In experiments on C10H10Cl2HgN6O2 (P-1) at ambient pressure, the volume is 11.54 Å³/atom (298 K, diffraction). Within rVV10, C10H10Cl2HgN6O2 (P-1, #2) (under an applied pressure of 6 GPa) is found to have an atomic volume of 9.1 A^3/atom.

La2YBiTe2 (Imm2, #44) (uniaxial strain ε = -1.2% along [001]) was studied in r2SCAN meta-GGA, where its atomic volume equals 33.3 A^3/atom.

ordered In0.5Al0.5P0.5As0.5 (P3m1, #156) was studied in PET-OMAD-S+D3(BJ) (machine-learned potential), where its atomic volume equals 23.4 A^3/atom.

Within MACE-MPA-0 (machine-learned potential), RbKSe5 (Cm, #8) is found to have an atomic volume of 33.6 A^3/atom.

Fe4CoPd2Ni (I4/mmm, #139) (+2.4% biaxial strain parallel to (001)) was studied in r2SCAN meta-GGA, where its atomic volume equals 12.8 A^3/atom.

When LuTaO4 (P2/c) is measured, the volume is 11.92 Å³/atom (diffraction). M'-lutetium tantalate was studied in r2SCAN meta-GGA, where its atomic volume equals 12.0 A^3/atom.

Pt5Ni3 (I-4m2, #119) was studied in DFT (PBEsol), where its atomic volume equals 13.5 A^3/atom.

RuCu5Al4 (P3m1, #156) was studied in SevenNet-l3i5 (machine-learned potential), where its atomic volume equals 13.6 A^3/atom.

Within DFT-LDA, Hf3SnS7Se (P3m1) is found to have an atomic volume of 21.3 A^3/atom.

Within r2SCAN meta-GGA, Zr3TaC2N2 (R-3m, #166) is found to have an atomic volume of 12.1 A^3/atom.

SrCaIrGaO6 (Cm) (-2% uniaxial strain along [001]) was studied in SevenNet-l3i5 (machine-learned potential), where its atomic volume equals 12.0 A^3/atom.

Zr2PtS6 (P-3m1, #164) was studied in rev-vdW-DF2, where its atomic volume equals 21.0 A^3/atom.

Experimentally, K2TaCl6 (Fm-3m) has a volume of 27.72 Å³/atom (293 K, diffraction). Within DFT-LDA, potassium hexachlorotantalate(IV) (Fm-3m, #225) is found to have an atomic volume of 23.8 A^3/atom.

Within EAM (force field), TaNi7 (I4/mmm, #139) is found to have an atomic volume of 11.4 A^3/atom.

Cu2HgSnSe2S2 (Fmm2, #42) (-0.8% biaxial strain parallel to (001)) was studied in SevenNet-0 (machine-learned potential), where its atomic volume equals 23.6 A^3/atom.

Experiment gives GeTe (Fm-3m) at ambient pressure a volume of 27.16 Å³/atom (diffraction). cubic germanium telluride (under an applied pressure of 2 GPa) was studied in r2SCAN meta-GGA, where its atomic volume equals 25.8 A^3/atom.